## TlBiS$_{2}$ (space group R-3m), structure relaxed with r2SCAN+rVV10
hybrid DFT (HSE06) results
theoretical band gap: 0.8 eV
experimental value: band gap = 0.4 eV

## KAg$_{2}$PS$_{4}$ (space group I-42m)
vdW-DF3-opt2 results
theoretical band gap: 1.0 eV
experimental value: band gap = 2.92 eV (powder, optical absorption edge)

## CuP$_{2}$ (space group P2$_{1}$/c)
hybrid DFT (HSE06) results
theoretical band gap: 1.5 eV
experimental value: band gap = 1.55 eV (optical absorption edge at room temperature)

## defect chalcopyrite CdGa$_{2}$S$_{4}$ (space group I-4)
DFT (PBEsol) results
theoretical band gap: 2.2 eV
experimental value: band gap = 3.44 eV (single crystal, photoelectric measurements)

## vysotskite (PdS) (space group P42/m)
DFT (r2SCAN) results
theoretical band gap: 0.2 eV
experimental value: band gap = 1.6 eV

## CeRhAs (space group Pnma)
hybrid DFT (HSE06) results
theoretical band gap: 0.0 eV

## Cs$_{2}$HgSn$_{3}$Se$_{8}$ (space group P2$_{1}$2$_{1}$2$_{1}$), structure relaxed with r2SCAN+rVV10
LAK results
theoretical band gap: 1.7 eV
experimental value: band gap = 1.96 eV (orthorhombic)

## NaInTe$_{2}$ (space group I4/mcm), structure relaxed with r2SCAN+rVV10
G₀W₀@r2SCAN results
theoretical band gap: 1.7 eV

## PbCu2O2 (space group C2/c)
BEEF-vdW results
theoretical band gap: 0.8 eV
experimental value: band gap = 1.7 eV (powder, optical measurement)

## orthorhombic PdSe2 (space group Pbca)
DFT (r2SCAN) results
theoretical band gap: 0.4 eV
experimental value: band gap = 0.4 eV (powder, resistivity)

## Ba$_{2}$V$_{2}$Te$_{2}$O$_{11}$ (space group P2$_{1}$/m)
HSE06, corrected for spin-orbit coupling results
theoretical band gap: 4.7 eV

## triclinic CuWO4 (space group P-1)
r2SCANh results
theoretical band gap: 2.7 eV
experimental value: band gap = 2.3 eV

## Rb$_{2}$CuCl$_{4}$ (space group Cmce)
r2SCAN0 results
theoretical band gap: 4.0 eV

## K$_{2}$CuGa$_{3}$Se$_{6}$ (space group C2/c), structure relaxed with r2SCAN+rVV10
hybrid DFT (HSE06) results
theoretical band gap: 2.4 eV

## BiCdO$_{2}$Cl (space group P2$_{1}$/m)
r2SCANh results
theoretical band gap: 4.1 eV

## BiCu$_{3}$S$_{3}$ (space group P2$_{1}$2$_{1}$2$_{1}$), r2SCAN-optimized structure
DD-RSH-CAM with spin-orbit coupling results
theoretical band gap: 1.7 eV
experimental value: optical gap = 1.2 eV (direct forbidden Tauc fit, optical absorption)